First-principles data

| Compound | Space group | System | Method | Result | experiment |
|---|---|---|---|---|---|
| monoclinic Sr2Rh2Al | C2/c | - | DFT (r2SCAN) | magnetic moment 0.0 μB per atom | - |
| triclinic MgVO3 | P-1 | temperature: 1200 | PET-OMat corrected by r2SCAN | absolute value of the average linear CTE (300–1200 K) 10.4 ppm/K | - |
| orthorhombic CaIr3Si2 | Imma | - | DFT (r2SCAN) | magnetic moment 0.0 μB per atom | - |
| α-Si3N4 | - | - | hybrid DFT (HSE06) | computed minimum vertical gap between the valence and conduction bands 6.20 eV | optical gap 5.6 eV (powder, diffuse reflectance edge) |
| geversite (PtSb2) | - | - | r2SCAN+rVV10 | magnetic moment 0.0 μB per atom | - |
| monoclinic CdAu2SiSeS3 | Cm | - | hybrid DFT (HSE06) | volume 23 Å3/atom | - |
| monoclinic Ra2CoSi2O7 | C2/c | - | r2SCAN+U | computed minimum vertical gap between the valence and conduction bands 3.67 eV | - |
| orthorhombic Ti5Rh (110) surface | Cmcm | - | DFT (r2SCAN) | γ_surf 2.0 J m-2 | - |